CrRu2MgZn [Pmmn, no. 59], +0.75% biaxial strain in the (100) plane / HSE06 / calculated band-gap energy 0.00 eV
Bi2Ge2Se7 [C2/m] / PBEsol / R(589 nm) 42.77 % / n(589 nm) 3.635 / Im(ñ) at 589 nm 1.981 / n(193 nm) 1.508 / Im(ñ) at 193 nm 1.618
4H-tin disulfide / HSE06 / calculated smallest valence-to-conduction band gap at the same k-point 2.397 eV [measured: SnS2 (CdI2 type (C6), P-3m1): smallest direct gap = 2.88 eV (direct transition, optical absorption)]
Ni3Cu3Ga2 [Pmmm, no. 47] / r2SCAN / Debye temperature from elastic constants 424.1 K
BaGa2B2O7 [R32, no. 155] / SCAN0 / calculated band-gap energy 6.72 eV
ordered Hf0.5Ti0.5Se2 [C2, no. 5] / PET-OMat-S (machine-learned potential) (remark: doubtful: it includes the strain energy of another functional's geometry) / energy per atom referenced to the C2/m atomic arrangement 0.652 meV atom⁻¹
MgMnZn [P4/nmm, no. 129] / PBEsol / softest optical mode frequency at q = 0 (negative if unstable) 105.9 1/cm
CrFe5Si2 [I4/mmm], on the lattice of CrFe5Al2 / PBEsol (remark: doubtful) / average nearest-neighbor distance ⟨dNN⟩ 2.398 Å / average distance from the Si site to its 14 nearest neighbors 2.565 Å
Cd2GeSiAs4 [I-42m] / PBEsol / volume 24.5 Å³ per atom
WMn4Al [F-43m] / r2SCAN (remark: doubtful) / softest optical mode frequency at q = 0 (negative if unstable) 161.0 1/cm
UCu2Si2 [I4/mmm] / HSE06 / mean density of states in a window of roughly ±0.4 eV centred on EF 0.296 states/eV per atom / maximum spin magnetic moment on a single atom 2.462 μB [measured: ordered moment = 2 μB (for U, neutron powder diffraction)]
LaCdIn [P63mc] / HSE06 (remark: doubtful: it includes the strain energy of another functional's geometry) / formation energy -0.62 eV atom⁻¹
K3TaSeTe3 [R3m, no. 160] / HSE06 / a 12.30 Å / cell parameter along the c axis 7.092 Å / density 4.071 g/cm³ / average nearest-neighbor distance ⟨dNN⟩ 2.807 Å / minimum first-shell coordination distance d_min of Se 2.358 Å / first-shell Se bond distance (max.) 2.358 Å
MnPt7 [Cmmm, no. 65] / mBEEF / mean density of states in a window of roughly ±0.2 eV centred on EF 1.034 states/eV per atom / spin polarization ratio near the Fermi energy 13.10 % / maximum spin magnetic moment on a single atom 4.093 μB
BaCaZr2O6 [Amm2] / WC / calculated band-gap energy 3.24 eV
SrLa2Te2F4 [I4/mmm, no. 139], +2% uniaxial strain along [001], other dimensions held / PBEsol / directional harmonic mean hole mass ⟨1/mh*⟩⁻¹ 0.424 m_e / energy relative to the unstrained structure 2.138 meV atom⁻¹ / σ_uniaxial (tensile > 0) 1.923 GPa